Simulation summary

- Tl2Hg3Te4 [C2/c]: hybrid DFT (HSE06) computed bandgap 1.31 eV; vs measured: optical gap 0.9 eV (at an unstated temperature)